Simulation summary

Crystal & Symmetry & Case & Method & Remark & Result & experiment \\
\hline
Li2 O1 Se1 Zn1 & P4/mmm, no. 123 & +1.2% uniaxial strain along [100] & DFT (PBE) & - & wavenumber of the lowest-lying optical phonon at the Brillouin zone centre (negative if imaginary) -39.55 1/cm & - \\
trichromium silicide & Fm$\bar{3}$m, no. 225 & - & DFT (PBEsol) & - & atomic volume 11.2 Å³/atom & Cr3Si (Pm-3n): volume = 11.81 Å³/atom (diffraction) \\
magnesium titanium tin oxide (Mg$_2$TiSn$_3$O$_{10}$) & Cm, no. 8 & +2.25% biaxial strain in the (001) plane, other dimensions held & DFT-LDA & - & average in-plane normal stress (+ tensile, − compressive) 7.876 GPa & - \\
carbon dioxide & Ima2, no. 46 & - & HSE06@PBE & - & calculated band gap 9.44 eV & - \\
Fe3CoMn3 & Cm & - & r2SCAN meta-GGA & doubtful & calculated band gap 0.00 eV & - \\
Ti$_2$WNbO$_8$ & Cm & +1% biaxial strain in the (001) plane, other dimensions held & WC & - & average DOS within approximately ±0.4 eV of the Fermi level 0.222 states/eV per atom & - \\
niobium molybdenum sulfide (NbMoS$_4$) & Cm, no. 8 & on the lattice of NbMoSe4 & rev-vdW-DF2 & - & average DOS within approximately ±0.2 eV of the Fermi level 0.457 states/eV per atom & - \\
TiSi4C5 & P3m1 & - & GFN1-xTB (tight binding) & - & atomic volume 11.3 Å³/atom & - \\
yttrium lutetium tantalum oxide (YLuTa$_2$O$_8$) & P2, no. 3 & - & HSE06 hybrid DFT & - & calculated band gap 5.65 eV & - \\
potassium yttrium silver bromide (K$_2$YAgBr$_6$) & Fm$\bar{3}$m, no. 225 & - & HSE06@PBE & - & calculated direct gap E$_g$,dir 4.838 eV & - \\
Se3 Te1 & Fmmm, no. 69 & - & MACE-MPA-0 (machine-learned potential) & - & ΔE$_f$ 0.12 eV per atom & - \\
3R-lithium titanium disulfide & - & - & r2SCAN meta-GGA & - & average DOS within approximately ±0.2 eV of the Fermi level 0.341 states/eV per atom; ⟨v$_F$⟩ 2.940 10⁵ m/s; spin polarization P close to the Fermi level 51.90 % & - \\
titanium tantalum oxide (TiTaO$_4$) & R$\bar{3}$m, no. 166 & - & r2SCAN+rVV10 & - & atomic volume 9.9 Å³/atom & - \\
InGa3N4 & P3m1 & - & MACE-MPA-0 (machine-learned potential) & - & atomic volume 12.7 Å³/atom & - \\
Fe1 P1 Se3 & R$\bar{3}$, no. 148 & - & r2SCAN+rVV10 & doubtful: so small a gap may close between the k-points & calculated band gap 0.10 eV & Fe1 P1 Se3 (rhombohedral, R-3): optical gap = 1.3 eV \\
pyrite-type platinum diarsenide & - & - & DFT (PBE) & - & atomic volume 18.5 Å³/atom & volume = 17.70 Å³/atom (diffraction) \\